r²SCAN+rVV10 run on Sn₄SbTe₂Se (No. 10) finished: unscreened Drude plasma energy = 4.46 eV, smallest eigenvalue of the unscreened plasma frequency tensor = 4.37 eV, lowest-energy plasmon = 15.01 eV, −ε1/ε2 at 633 nm = 0.46, fraction of incident sunlight absorbed by an opaque specimen = 32 %, visible light transmittance of a 10 nm film = 11 %
r²SCAN run on Ti₂W₂Mn (No. 139) finished: absolute local spin moment on Ti including SOC = 0.48 μ_B, absolute local spin moment on Mn including SOC = 3.04 μ_B, total spin magnetization with SOC = 1.81 μB per formula unit
r²SCAN run on MnFe₂Ir (No. 123) finished: ε″ (interband, 3 eV) = 20, ε″ (interband, 5 eV) = 7.8
HSE06 run on SrNbO₂N (No. 108) finished: calculated min. direct gap = 2.87 eV, calculated Eg (with SOC) = 2.72 eV [expt.: SrNbO2N (alloy, I4/mcm): band gap = 1.9 eV (optical absorption edge); SrNbO2N (perovskite, I4/mcm): band gap = 1.8 eV (powder, UV-vis diffuse reflectance spectroscopy)]
r²SCAN run on Sr₃NiIn₃Ge₂ (No. 189) finished: distance between the nearest nickel and indium atoms = 2.89 Å, distance between the nearest indium and germanium atoms = 2.95 Å, distance between the nearest strontium and nickel atoms = 3.11 Å
r²SCAN + SOC run on ScSeCl (No. 59) finished: band gap Eg including spin-orbit coupling (r2SCAN) = 1.65 eV
r²SCAN+rVV10 run on C3H10CuO8 (P-1) finished: width of the fully spin-polarized energy window below the VBM = 0.28 eV, energy of the other spin channel's band edge above the conduction band minimum = 2.96 eV
r²SCAN run on Sr₂Ga₃Ge (No. 25) finished: width of the hyperbolic region = 0.00 eV, average imaginary part of the interband relative permittivity (800–2500 nm) = 9.9
r²SCAN run on Ni₂RhSe₂ (No. 2) finished: ε″ (interband, 3 eV) = 8.7, ε″ (interband, 5 eV) = 6.9
r²SCAN run on Y₃Sc₂Al₃O₁₂ garnet finished: elastic stiffness constant C11 = 303 GPa, elastic stiffness constant C12 = 105 GPa, elastic stiffness constant C44 = 87.3 GPa
r²SCAN run on K₂C₂ (No. 142) finished: bulk modulus divided by modulus of rigidity = 2.40, longitudinal acoustic velocity = 4.46 km s⁻¹, shear sound velocity = 2.31 km s⁻¹, mean acoustic wave velocity = 2.58 km s⁻¹, Debye temp. = 259 K, amorphous limit of the lattice thermal conductivity = 0.57 W m-1 K-1
r²SCAN run on SmPt₃B (No. 99) (remark: metallic, and in good metals electrons carry most of the heat) finished: bulk modulus divided by modulus of rigidity = 2.90, longitudinal acoustic velocity = 4.26 km s⁻¹, shear sound velocity = 2.07 km s⁻¹, mean acoustic wave velocity = 2.33 km s⁻¹, Debye temp. = 274 K, amorphous limit of the lattice thermal conductivity = 0.73 W m-1 K-1
HSE06 run on TlTcCl₄ (No. 2) finished: calculated min. direct gap = 2.39 eV
r²SCAN run on Ba2Ga3Sn (Fmmm) finished: elastic stiffness constant C11 = 103 GPa, elastic stiffness constant C12 = 14.9 GPa, elastic stiffness constant C13 = 20.9 GPa, elastic stiffness constant C22 = 74.9 GPa, elastic stiffness constant C23 = 14.7 GPa, elastic stiffness constant C33 = 104 GPa
r²SCAN run on LaYB₁₂ (No. 225) finished: position of the reflectivity dip = 660 nm, R at the reflectance dip = 4 %
r²SCAN run on Zr₂RhZn (No. 123) finished: maximum ρλ over the transport axes = 12.4 ×10⁻¹⁶ Ω m²
r²SCAN run on Sr₂MgSnO₅ (No. 36) finished: Sn 5s orbital occupancy per atom = 0.7, occupied Sn 5s band center relative to the valence band maximum = -6.03 eV, Sn 5p orbital occupancy per atom = 0.9, occupied Sn 5p band center relative to the valence band maximum = -3.45 eV, O 2p orbital occupancy per atom = 5.3, occupied O 2p band center relative to the valence band maximum = -1.54 eV
r²SCAN + SOC run on HfSnO4 (I-4m2) finished: valence-band spin-splitting energy = 9 meV, CB spin splitting = 0.00 meV
r²SCAN run on MgIn₂O₄ (No. 8) finished: a-axis hole effective mass = 2.8 m₀, hole mass along the b-axis = 5.5 m₀
r²SCAN run on Ba₃MgPtO₆ (No. 167) finished: electron band mass = 7.10 m₀
r²SCAN+rVV10 run on ordered In₀.₅GaAl₀.₅Se₃ (No. 15) finished: hole effective mass at 6° from the normal to the bc plane = 0.24 m₀, hole mass along the b-axis = 2.6 m₀, hole band mass in a direction inclined at 6° to [001] = 4.7 m₀
r²SCAN run on Ca₃Pd₂As₄ (No. 12) finished: DOS at EF = 0.25 per eV per atom
r²SCAN+rVV10 shifted to the HSE06 gap run on AgVBr6 (R-3) finished: calculated E_onset − Eg = 0.05 eV, direct absorption edge (α = 10 μm⁻¹) = 0.97 eV, α_direct at λ = 589 nm = 47 per μm, η_max of an ideal 0.5 μm thick solar cell (direct transitions only) = 26.9 %
r²SCAN run on Ag2Zn2Ga (C2/c) finished: distance between the nearest silver and zinc atoms = 2.73 Å, distance between the nearest zinc and gallium atoms = 2.73 Å
r²SCAN run on ordered NiRhGe₀.₅Si₀.₅ (No. 99) finished: Ge NQCC (absolute value) = 19.6 MHz, maximum germanium nuclear quadrupole resonance (NQR) frequency = 3.27 MHz, principal EFG component Vzz at the Si site = -2.14 ×10²¹ V/m², asymmetry parameter of the electric field gradient at Si = 0.00
r²SCAN run on ScZnIn₂ (No. 63) finished: unscreened Drude plasma energy = 4.51 eV, smallest eigenvalue of the unscreened plasma frequency tensor = 4.44 eV, lowest-energy plasmon = 12.49 eV, −ε1/ε2 at 633 nm = 0.27, fraction of incident sunlight absorbed by an opaque specimen = 36 %, visible light transmittance of a 10 nm film = 17 %
r²SCAN run on LaMn₅P₃ (No. 63) finished: ⟨V_Bader⟩(La) = 21.5 Å^3, ⟨V_Bader⟩(Mn) = 11.9 Å^3, ⟨V_Bader⟩(P) = 19.6 Å^3
r²SCAN+rVV10 run on C6H12O (Pc) finished: elastic stiffness constant C44 = 7.5 GPa, elastic stiffness constant C55 = 6.5 GPa, elastic stiffness constant C66 = 8.1 GPa, elastic stiffness constant C15 = 3.6 GPa, elastic stiffness constant C25 = -1.2 GPa, elastic stiffness constant C35 = 1.4 GPa
r²SCAN run on Pd₆Au₂In (No. 12) finished: R at λ = 450 nm = 57 %, R at λ = 550 nm = 62 %, R at λ = 633 nm = 65 %, R at λ = 650 nm = 65 %
r²SCAN+U run on Tl₂NiFeF₆ (No. 139) finished: distance between the nearest iron and fluorine atoms = 2.02 Å, distance between the nearest nickel and fluorine atoms = 2.03 Å, distance between the nearest thallium and fluorine atoms = 2.91 Å
HSE06 run on C₆H₆AgNO₂ (No. 14) finished: calculated min. direct gap = 4.49 eV, calculated Eg (with SOC) = 4.40 eV
r²SCAN run on PdCu₄ (No. 84) finished: Pd 4d orbital occupancy per atom = 9.5, occupied Pd 4d band center relative to the Fermi level = -3.11 eV, Cu 3d orbital occupancy per atom = 9.8, occupied Cu 3d band center relative to the Fermi level = -2.71 eV